crystal	space group	case	method	remark	result	experimental value
B2 RbI	-	-	DFT (PBE)	-	atomic volume 45.2 Å^3/atom	RbI (Fm-3m): volume 49.47 Å³/atom (diffraction)
AuCu3-type YIn3	Pm-3m	-4.5% biaxial strain in the (001) plane, other dimensions held	PET-OMat-S (machine-learned potential)	-	strain energy E_s 40.07 meV atom⁻¹; direction-averaged in-plane stress σ_ip (positive for tension) -6.431 GPa	-
NiIr3	P4/mmm	-	DFT-LDA	-	atomic volume 13.0 Å^3/atom	-
hcp Hf	P63/mmc	+1.5% shear strain between [0001] and [11-20]	DFT (PBEsol)	-	intrinsic resistivity at 300 K 30.4 μΩ-cm	unstrained Hf (hcp, P63/mmc): resistivity 30.6 μΩ cm
sphalerite ZnSe	-	-	GW (G0W0 from PBE)	-	calculated minimum direct band gap 2.364 eV	band gap 2.7 eV (p-type)
Ga2AlSb3	I-4m2	-	PET-OMAD-S (machine-learned potential)	without LO-TO splitting	maximum zone-center phonon frequency (no LO-TO splitting) 325 cm^-1	-
cubic Laves phase LuAl₂	-	-	DFT (PBEsol)	-	incompressibility 89 GPa	-
dolomite (CaMgC₂O₆)	-	-	DFT (PBEsol)	doubtful	hole eff. mass (directional harmonic avg.) 3.936 m_0	-
hcp Re	P6₃/mmc, no. 194	(0001) plane strained biaxially by +2.4%	PET-MAD-S 1.6 (machine-learned potential)	-	atomic volume 15.2 Å^3/atom	unstrained Re (P63/mmc): volume 14.71 Å³/atom (diffraction)
tetragonal TaCoCuAl	P4mm, no. 99	-	r2SCAN meta-GGA	-	bulk resistivity × MFP, basal plane 8.890 10⁻¹⁶ Ω m²; bulk resistivity × MFP, c direction 28.06 10⁻¹⁶ Ω m²	-
wurtzite ZnO	-	(0001) plane strained biaxially by -0.8%	PBE0@PBE	-	calculated electronic band gap 3.28 eV	unstrained ZnO (wurtzite, P63mc): band gap 3.4 eV (300 K)
CaCl2	Fm-3m	-	rSCAN	-	hole eff. mass (directional harmonic avg.) 0.962 m_0	-
LiSbTe2	R-3m	-	DFT-LDA	-	atomic volume 26.5 Å^3/atom	-
Ti2Li	P63/mmc	-	DFT (PBEsol)	-	E_f 0.42 eV per atom	-
tetragonal ScCu₂	I4/mmm, no. 139	-	optB86b-vdW	-	density of states within about 0.2 eV of the Fermi energy 0.389 states/eV per atom; average v_F 5.015 10⁵ m/s	-
rock salt BaS	Fm3̄m, no. 225	(110) plane strained biaxially by -1.6%	vdW-DF-cx	-	strain energy E_s 4.652 meV atom⁻¹; direction-averaged in-plane stress σ_ip (positive for tension) -1.467 GPa	-
cubic HfTi₃C₄	Pm3̄m, no. 221	-	optB88-vdW	doubtful: it includes the strain energy of another functional's geometry	mixing energy relative to TiC and HfC in the Fm3̄m structure 48.49 meV atom⁻¹	-
orthorhombic WTaC₂	Imm2, no. 44	-	DFT (PBEsol)	-	electron-phonon coupling constant λ 0.622; electron MFP at 300 K 3.628 nm	-
rock-salt AgBr	Fm-3m	-	DFT (PBE)	-	atomic volume 25.0 Å^3/atom	volume 24.07 Å³/atom (diffraction)
hexagonal close-packed Mg	-	(0001) plane strained biaxially by +0.5%	DFT (PBE)	-	calculated electronic band gap 0.00 eV	unstrained Mg (hex, P63/mmc): band gap 0 eV (a metal, no gap)
tetragonal BaPd₂P₂	I4/mmm, no. 139	-	DFT (PBEsol)	-	calculated electronic band gap 0.00 eV	-
NiCl	Fm-3m	-	DFT (PBE)	-	E_f 0.07 eV per atom	-
tetragonal MoAl₂	P4/mmm, no. 123	-	r2SCAN meta-GGA	-	atomic volume 19.0 Å^3/atom	-
orthorhombic InI	Cmcm, no. 63	external pressure of 3 GPa	DFT-LDA	-	atomic volume 30.0 Å^3/atom	InI (Cmcm) at ambient pressure: volume 37.20 Å³/atom (diffraction)
zinc blende ZnS	-	-	HSE06@PBE	-	calculated electronic band gap 3.41 eV	band gap 3.68 eV (cubic, 298 K)
2H-SnS₂	-	(0001) plane strained biaxially by -2%	HSE06 hybrid DFT	-	calculated electronic band gap 2.09 eV	SnS2 (P-3m1): band gap 2.1 eV (n-type)
ilmenite-type MgGeO₃	R3̄, no. 148	-	BLYP	-	electron effective mass m* 0.34 m_0	-
half-Heusler ScNiSb	-	(111) plane strained biaxially by +1%	DFT (PBEsol)	doubtful: the gap is so narrow that the bands may be inverted	hole eff. mass (directional harmonic avg.) 0.356 m_0	-
Sr2NCl	R-3m	-	DFT (PBEsol)	-	VRH shear modulus G 32.10 GPa; aggregate Young's modulus Y (VRH) 80.22 GPa; elastic constant C11 102.6 GPa; elastic constant C12 31.68 GPa; elastic constant C13 29.87 GPa	-
fluorite-type CoSi₂	Fm3̄m, no. 225	[001] axis strained uniaxially by +0.75%	PET-MAD-S 1.6 (machine-learned potential)	-	strain energy E_s 0.146 meV atom⁻¹; longitudinal stress in uniaxial tension (+) or compression (−) 0.632 GPa	-
orthorhombic RuP₂	Immm, no. 71	-	vdW-DF	-	density of states within about 0.4 eV of the Fermi energy 0.318 states/eV per atom	-
tetragonal Cd₂STe	P4̄m2, no. 115	-	DFT (PBEsol)	-	atomic volume 29.3 Å^3/atom	-